DFT results

## rocksalt lanthanum monophosphide [Fm-3m]
PET-OMAD-S (machine-learned potential) results
atomic volume: 26.9 Å3/atom
lab value: volume = 27.18 Å³/atom (diffraction)

## zincblende zinc monoselenide, (110) biaxial strain, ε = +3%
PET-MAD-S 1.6 (machine-learned potential) results
atomic volume: 23.7 Å3/atom
lab value: unstrained ZnSe (F-43m): volume = 22.76 Å³/atom (diffraction)

## Nb3Sb [Pm-3n]
rev-vdW-DF2 results
atomic volume: 18.3 Å3/atom
lab value: volume = 18.19 Å³/atom (diffraction)

## c-elemental silicon
PBEsol results
atomic volume: 20.1 Å3/atom
lab value: volume = 20.02 Å³/atom (diffraction)

## cubic Laves phase Ni2La
PBEsol results
atomic volume: 15.8 Å3/atom
lab value: volume = 16.29 Å³/atom (diffraction)

## tetragonal BaO2 [I4/mmm], +2.4% biaxial strain in the (001) plane
PBE results
atomic volume: 17.8 Å3/atom
lab value: unstrained BaO2 (I4/mmm): volume = 16.52 Å³/atom (diffraction)

## IrAgCu2 [P4/mmm]
MACE-MPA-0 (machine-learned potential) results
atomic volume: 14.0 Å3/atom

## aluminium orthophosphate (AlPO4) [I-4], external pressure of 4 GPa
PET-MAD-S 1.6 (machine-learned potential) results
atomic volume: 13.1 Å3/atom
lab value: AlPO4 (P3121) at ambient pressure: volume = 12.86 Å³/atom (diffraction)

## HfRu3 [Pm-3m]
LAK results
atomic volume: 15.7 Å3/atom

## zincblende Si0.5Ge0.5 [F-43m], (001) biaxial strain, ε = -1%
Tersoff (force field) results
atomic volume: 21.0 Å3/atom

## CaI2 [Pnnm]
PBEsol results
atomic volume: 39.9 Å3/atom

## Nb [Im-3m], -0.75% biaxial strain in the (001) plane
EAM (force field) results
atomic volume: 18.0 Å3/atom
lab value: unstrained Nb (Im-3m): volume = 17.98 Å³/atom (diffraction)